Experimentally, MgCO3 (R-3c) has a volume of 9.29 Å³/atom (diffraction). According to MACE-MPA-0 (machine-learned potential), magnesite (magnesium carbonate) has an average volume per atom of 9.7 A^3/atom. Experiment gives PbTiO3 (P4mm) a volume of 12.66 Å³/atom (90 K, diffraction). According to PBE, tetragonal PTO has an average volume per atom of 14.1 A^3/atom. In the lab, BTaO4 (I41/amd) shows a volume of 8.82 Å³/atom (diffraction). According to PBEsol, BTaO4 in I41/amd has an average volume per atom of 8.9 A^3/atom. Measurements on Au (Fm-3m) find a volume of 16.88 Å³/atom (293 K, diffraction). At the revPBE level, dhcp gold shows an average volume per atom of 18.6 A^3/atom. According to rev-vdW-DF2, cubic gallium antimonide has an average volume per atom of 30.1 A^3/atom. At the GFN1-xTB (tight binding) level, MoSSe in #187 (-2% (0001) biaxial strain) (remark: doubtful: it relaxed to a cell whose proportions differ from the given one's by over 8%) shows an average volume per atom of 18.3 A^3/atom. According to SevenNet-l3i5 (machine-learned potential), cadmium metastannate in #12 has an average volume per atom of 14.3 A^3/atom. According to PBE+D3(BJ), PbSiP2 in R3m (-1.6% biaxial strain in the (0001) plane) has an average volume per atom of 24.7 A^3/atom. At the MACE-MPA-0 (machine-learned potential) level, Ru4Pt2NiAl7 in P4mm (+1.2% uniaxial strain along [110]) shows an average volume per atom of 13.7 A^3/atom. According to MACE-MPA-0 (machine-learned potential), Ba<sub>2</sub>SrTi<sub>3</sub>O<sub>9</sub> in #35 has an average volume per atom of 13.0 A^3/atom. At the PET-OMat-S (machine-learned potential) level, TaAlN in #129 shows an average volume per atom of 13.4 A^3/atom. According to PBE, GST124 in #119 has an average volume per atom of 32.4 A^3/atom. According to PBEsol, Ag<sub>3</sub>Au<sub>3</sub>Sn<sub>2</sub> in #160 has an average volume per atom of 18.5 A^3/atom. At the PET-MAD-S 1.6 (machine-learned potential) level, HfNbN<sub>2</sub> in #10 shows an average volume per atom of 11.2 A^3/atom. At the PBEsol level, GeSi<sub>7</sub>C<sub>8</sub> in #6 shows an average volume per atom of 10.5 A^3/atom. According to PBE, cubic BaMoO<sub>3</sub> has an average volume per atom of 13.7 A^3/atom. According to r²SCAN, Sn2TiGeS4Se4 in C2 has an average volume per atom of 28.6 A^3/atom. At the PBE+D3(BJ) level, Ga<sub>2</sub>SeS in #160 (at 3 GPa) shows an average volume per atom of 21.4 A^3/atom. As measured, AgP2 (P21/c) has a volume of 18.76 Å³/atom (diffraction). At the PBE+D4 level, AgP2 in P21/c shows an average volume per atom of 18.4 A^3/atom. According to PBEsol, NaLaSn<sub>2</sub>O<sub>6</sub> in #123 has an average volume per atom of 13.2 A^3/atom. According to PW91, tetragonal Sr₂HfNbO₆ in I4/m has an average volume per atom of 13.7 A^3/atom. In experiments on CdF2 (Fm-3m), the volume is 13.03 Å³/atom (diffraction). According to PET-OMat-S (machine-learned potential), fluorite cadmium fluoride has an average volume per atom of 13.8 A^3/atom. At the PET-OMAD-S (machine-learned potential) level, Ta<sub>3</sub>NbC<sub>4</sub> in #47 shows an average volume per atom of 11.0 A^3/atom. According to rev-vdW-DF2, Sn<sub>2</sub>Si<sub>6</sub>C<sub>5</sub>Ge<sub>3</sub> in #156 has an average volume per atom of 15.4 A^3/atom.